DFT-HSE06 predicts that NaCoH4 (Cmcm) has a theoretical Eg (direct) of 2.69 eV.
DFT-HSE06 gives ordered GeSe₀.₅S₀.₅ (No. 26) a theoretical Eg (direct) of 1.70 eV and a bandgap calculated with spin–orbit coupling (SOC) of 1.37 eV. Experimentally, GeSe0.5S0.5 (alloy, Pnma) has a smallest direct gap of 1.38 eV (polarised absorption and photoreflectance) and a band gap of 1.28 eV (optical absorption).
DFT-HSE06 predicts that Y2SnSe4 (Pmm2) has a theoretical Eg (direct) of 1.49 eV and a bandgap calculated with spin–orbit coupling (SOC) of 1.11 eV.
DFT-HSE06 gives Ba₂Au(PO₄)₂ (No. 12) a theoretical Eg (direct) of 2.45 eV.
DFT-HSE06 predicts that cubic lead zirconate (No. 221) has a theoretical Eg (direct) of 3.48 eV and a bandgap calculated with spin–orbit coupling (SOC) of 3.10 eV.
DFT-HSE06 gives Mg₂Fe₂SnRu₂O₁₂ (No. 12) a theoretical Eg (direct) of 0.76 eV.
r2SCAN+rVV10 predicts that HgGa₂S₂ (No. 194) has a theoretical Eg (direct) of 1.55 eV.
r2SCAN+rVV10 gives CaFe2S4 (P-3m1) a theoretical Eg (direct) of 0.81 eV.